Computed values

1. O8 Si3 Sn1 (space group P2/m, monoclinic), [001] axis strained uniaxially by -1.5%: HSE06@PBE calculated smallest direct gap 5.093 eV
2. B3 Ga2 N3 P2 (space group Cm, monoclinic), at 5 GPa: WC mean electron mass 0.40 m_e
3. CsKSn2Cl6 (space group P4/mmm): PBEsol mean electron mass 0.13 m_e
4. SrPbTi2O6 (space group P4/mmm): PBE calculated smallest direct gap 2.018 eV
5. Hg1 I4 Mg1 (space group P-4m2, tetragonal), (001) biaxial strain, ε = +1.5%: GW (G0W0 from LDA) calculated band gap 2.87 eV
6. Br2 Cd1, atomically thin sheet: PBE mean in-plane Young's modulus of the sheet 22.12 N/m
7. Bi1 Sb3 Se1 Te5, atomically thin sheet: PBEsol lowest optical phonon at the zone centre (negative if imaginary) 33.72 cm⁻¹
8. hexagonal diamond (C), (0001) biaxial strain, ε = +2%: HSE06@PBE calculated smallest direct gap 5.951 eV; vs experiment: unstrained C (diamond, Fd-3m): smallest direct gap 7.02 eV (single crystal, 295 K, type IIb, optical)
9. Rb2 Se3 (space group Cmc2_1, orthorhombic), uniaxial strain ∥ [010]: -2.25%, transverse dimensions constant: PBEsol mean electron mass 0.49 m_e
10. theta-Ni2Si (space group P6_3/mmc, hexagonal): PBE volume 11.0 Å³/atom; vs experiment: volume 10.22 Å³/atom (diffraction)
11. B1 In1 N1 P1 (space group P3m1, trigonal), at 5 GPa: PET-OMAD-S+D3(BJ) (machine-learned potential) (remark: without LO-TO splitting) top optical phonon 948 cm-1
12. Cs4 O6 Te1 W1 (space group P3, trigonal): r²SCAN (remark: doubtful: it includes the strain energy of another functional's geometry) energy of formation -1.79 eV/atom
13. Al2 Ga1 P3 (space group C222, orthorhombic), (010) biaxial strain, ε = -1%: PBE0@PBE calculated band gap 2.83 eV
14. Mo1 O6 W1 (space group Pmm2, orthorhombic), [001] axis strained uniaxially by +1.5%: PBEsol (remark: doubtful: the gap is so narrow that the bands may be inverted) mean electron mass 0.22 m_e
15. Al1 In1 N2 (space group P3m1, trigonal): HSEsol calculated band gap 2.05 eV; vs experiment: Al0.5In0.5N (alloy, wurtzite, P63mc): optical gap 2.56 eV (film, sputtered on sapphire, degenerate n-type 10^20-10^21 cm-3, Burstein-Moss shifted)
16. Ni4B3 (space group C2/c), +2% biaxial strain in the (001) plane, other dimensions held: PBE density of states within about 0.4 eV of the Fermi level 0.435 states/eV per atom, energy relative to the unstrained cell 11.63 meV/atom, mean in-plane stress, positive in tension 10.04 GPa
17. Ge1 Hf3 O8 (space group Pmmm, orthorhombic): PBEsol calculated smallest direct gap 1.323 eV
18. In4PAs2Sb (space group Pm): PBE (remark: doubtful: it includes the strain energy of another functional's geometry) energy of formation -0.17 eV/atom
19. Ge1 Ni2 Si1 (space group Pm, monoclinic): PET-OMat-S (machine-learned potential) (remark: without LO-TO splitting) top optical phonon 391 cm-1
20. Ge2ScGaSe5 (space group P3m1): PET-OMat-S (machine-learned potential) (remark: doubtful: it includes the strain energy of another functional's geometry) energy of formation -0.66 eV/atom
21. In4 S1 Se3 (space group P3m1, trigonal): HSE06 calculated band gap 1.10 eV
22. Ge3 Se4 Sn1 (space group Cm, monoclinic): PBEsol volume 23.0 Å³/atom
23. C2 Ga1 Mg1 P2 (space group Pmm2, orthorhombic): PET-OMAD-S (machine-learned potential) lowest optical phonon at the zone centre (negative if imaginary) -63.40 cm⁻¹
24. B4 Co1 Ho1 (space group Pbam, orthorhombic): PBE (remark: 4f levels left out) calculated gap between filled and empty bands at the mesh's k-points, which can be wider than the band gap (0 if under 0.1 eV) 0.00 eV
25. O2 Pb1 S1 Ti1 (space group Amm2, orthorhombic), at 8 GPa: CHGNet 0.3.0 (machine-learned potential) volume 15.0 Å³/atom
26. F2 Hg1 (space group Fm-3m, cubic), at 2.5 GPa: PBE+D3(BJ) volume 14.4 Å³/atom; vs experiment: F2 Hg1 (Fm-3m) at ambient pressure: volume 14.17 Å³/atom (diffraction)
27. Al1 As1 Ga1 N1 (space group P3m1, trigonal), +3% shear deformation between [0001] and [1-100]: LDA density of states within about 0.2 eV of the Fermi level 0.137 states/eV per atom, energy relative to the unstrained cell 1.875 meV/atom, shear stress 1.224 GPa
28. ideal beta-cristobalite GeO2 (space group Fd-3m): r²SCAN calculated smallest direct gap 3.763 eV; vs experiment: GeO2 (rutile, P42/mnm): band gap 4.68 eV (10 K, optical absorption)
29. Ag1 Al6 Co3 Pt2 (space group P-3m1, trigonal): PBE density of states within about 0.4 eV of the Fermi level 0.503 states/eV per atom, spin polarisation near the Fermi level -3.94 %, largest spin moment on one atom 1.000 μB
30. fluorite-type LuH2 (space group Fm-3m), +0.75% biaxial strain in the (110) plane: r2SCAN+D3(BJ) density of states within about 0.2 eV of the Fermi level 0.182 states/eV per atom, mean Fermi velocity 7.664 10⁵ m/s, energy relative to the unstrained cell 0.579 meV/atom, mean in-plane stress, positive in tension 1.710 GPa
31. CdNi3Mn4O12 (space group Im-3): PBE+U energy of formation -1.52 eV/atom
32. As1 Mg1 Na1 (space group P4/nmm, tetragonal), under biaxial strain of -2.25% in the (001) plane, other dimensions fixed: WC calculated band gap 1.09 eV